Compound; Symmetry; System; Method; Result; experiment
NaInSe₂; R3̄m; -; HSE; "computed direct gap E_g^dir 2.12 eV; computed E_g^SOC 1.77 eV"; -
Na₄SrSb₂; R3̄m; -; HSE06+D3; "computed direct gap E_g^dir 1.57 eV; D_calc 3.66 g/cc"; -
Hf₄Zr₆Co₉AuSn₂Bi₈; P4̄; -; HSE; computed direct gap E_g^dir 1.24 eV; -
Ir₄TeSe₅; P2₁2₁2; -; HSE; computed direct gap E_g^dir 0.70 eV; -
CsAgSiTe3; C2/m; -; HSE; computed direct gap E_g^dir 1.30 eV; -
Na₃CuSn₂Ge₂; Pmmn; -; HSE; "computed direct gap E_g^dir 0.43 eV; D_calc 4.16 g/cc; formation energy with respect to competing phases 16 meV/atom"; -
CuNi₃O₄; I4/mcm; -; r2SCANh; "computed direct gap E_g^dir 2.10 eV; D_calc 6.91 g/cc; formation energy with respect to competing phases 33 meV/atom"; -
ZnBeTe₂; Pna2₁; -; HSE; "computed direct gap E_g^dir 2.74 eV; computed E_g^SOC 2.43 eV; D_calc 5.38 g/cc; formation energy with respect to competing phases 14 meV/atom"; -
PbSnGe₂Te₄; R3m; -; HSE; "computed direct gap E_g^dir 1.04 eV; D_calc 6.65 g/cc; formation energy with respect to competing phases 39 meV/atom"; -
Cs₂Tl₂PtSn₂Te₉; Fmmm; -; HSE; "computed direct gap E_g^dir 0.91 eV; computed E_g^SOC 0.52 eV"; -
Cs₃MoO₄; Pnma; -; r2SCAN+U; "computed direct gap E_g^dir 1.63 eV; computed E_g^SOC 1.62 eV"; -
ZnBe₂Te₃; Cmc2₁; -; HSE; computed direct gap E_g^dir 3.03 eV; -
KAgTa₂Si₄O₁₄; Pc; -; HSEsol; "computed direct gap E_g^dir 5.41 eV; computed E_g^SOC 5.30 eV; D_calc 4.70 g/cc; formation energy with respect to competing phases 15 meV/atom"; -
Ag₄Bi₂O₅; Pnna; -; HSE; computed direct gap E_g^dir 1.22 eV; -
LiAl₃O₄(OH)₂; R3m; -; HSE; computed direct gap E_g^dir 7.98 eV; -
CdZn₂Sb₃; P2₁/c; -; HSE; computed direct gap E_g^dir 0.72 eV; -
WSe₂; P6̄m2; -; HSE06+D3; "computed direct gap E_g^dir 2.23 eV; computed E_g^SOC 1.33 eV; D_calc 9.10 g/cc; formation energy with respect to competing phases 55 meV/atom"; "WSe2 (2H, P63/mmc): smallest direct gap 1.71 eV (77 K, A exciton transition energy, exciton binding not added); WSe2 (P-6m2): optical gap 1.74 eV (film, 1 layer, 12 K, micro-photoluminescence); WSe2 (hexagonal, P63/mmc): density 9 g/cm³"
Mg2GeS3; P21/m; -; HSE06+D3; "computed direct gap E_g^dir 0.77 eV; D_calc 3.44 g/cc; formation energy with respect to competing phases 68 meV/atom"; -
Zr3GeO8; I-42m; -; HSE; computed direct gap E_g^dir 5.93 eV; -
roquesite (CuInS₂); -; -; HSE; computed direct gap E_g^dir 1.20 eV; band gap 1.5 eV (chalcopyrite, 298 K)
Ag₃PSe₄; P2₁2₁2; -; HSE; computed direct gap E_g^dir 1.39 eV; -
CaTa₂N₄; R3̄m; -; HSE; computed direct gap E_g^dir 1.53 eV; -
TlHg₃Cd₃GeAs₃Se₁₂; R3; -; HSE; computed direct gap E_g^dir 2.53 eV; -
Zn₂In₂RhVO₉; Cm; -; HSE; "computed direct gap E_g^dir 2.70 eV; D_calc 6.41 g/cc; formation energy with respect to competing phases 40 meV/atom"; -
Pb₂PoTe; I4₁/amd; -; HSE; computed direct gap E_g^dir 0.87 eV; -
BaHg₃Ti₄O₁₂; Im3̄; -; r2SCANh; "computed direct gap E_g^dir 2.79 eV; computed E_g^SOC 2.71 eV; D_calc 8.05 g/cc; formation energy with respect to competing phases 78 meV/atom"; -
CsSi8H; P21/m; -; HSE; computed direct gap E_g^dir 0.92 eV; -
SrGeO₃; Pm3̄m; -; HSE; "computed direct gap E_g^dir 2.80 eV; computed E_g^SOC 2.07 eV; D_calc 6.32 g/cc; formation energy with respect to competing phases 123 meV/atom"; "smallest direct gap 3.5 eV (cubic perovskite), band gap 2.7 eV (cubic perovskite); SrGeO3 (triclinic, P-1): density 4.47 g/cm³ (direct density measurement)"
GaGeSe; R3̄m; -; HSE; "computed direct gap E_g^dir 1.04 eV; computed E_g^SOC 0.99 eV"; -
YB3O6; Cc; no spin; HSE; "computed direct gap E_g^dir 7.11 eV; D_calc 4.32 g/cc"; -
LiZr₂RhIrCuSn₂; R3m; -; HSE; computed direct gap E_g^dir 1.05 eV; -
PtIrTeSe3; P2/m; -; HSE; computed direct gap E_g^dir 0.37 eV; -